{"formula": "cubic MgSc2O4", "sg": "Fd-3m", "xc": "OFR2", "volume [Å³/atom]": 12}
{"formula": "rhombohedral BaSrLaRuO6", "sg": "R3", "xc": "MACE-MPA-0 (machine-learned potential)", "remark": "not the ground state", "lowest optical phonon at the zone centre (negative if imaginary) [cm⁻¹]": 80.29}
{"formula": "tetragonal NaYW2O8", "sg": "I-4", "xc": "PET-OMAD-S (machine-learned potential)", "elastic constant C44 [GPa]": 24.38, "Poisson's ratio (Hill average)": 0.381, "longitudinal speed of sound in a polycrystal [km/s]": 4.048, "transverse speed of sound in a polycrystal [km/s]": 1.775, "elastic Debye temperature [K]": 257.0}
{"formula": "rock salt TiN", "case": "-2% biaxial strain in the (111) plane", "xc": "r2SCAN", "lattice constant a [Å]": 4.195, "density [g/cm³]": 5.570, "mean distance to the nearest neighbour [Å]": 2.098, "shortest distance from N to its first shell of neighbours [Å]": 2.098, "longest distance from N to its first shell of neighbours [Å]": 2.098, "strain normal to the (111) plane [%]": 1.322, "measured": "unstrained TiN (Fm-3m): a = 4.24 Å; unstrained TiN (cubic (fcc), Fm-3m): density 5.4 g/cm³"}
{"formula": "rhombohedral Ca2Pd3Ag", "sg": "R-3m", "xc": "r2SCAN+SOC", "density of states within about 0.2 eV of the Fermi level [states/eV per atom]": 0.383}
{"formula": "monoclinic Pd4AuIn", "sg": "C2/m", "xc": "r2SCAN+SOC", "volume [Å³/atom]": 16}
{"formula": "3C-SiC", "sg": "F-43m", "case": "+0.5% biaxial strain in the (111) plane", "xc": "WC", "volume [Å³/atom]": 10, "measured": "unstrained SiC (F-43m): volume 10.35 Å³/atom (diffraction)"}
{"formula": "Li5BrI4", "sg": "I4/mmm", "xc": "PBEsol", "mean electron mass [m_e]": 0.32}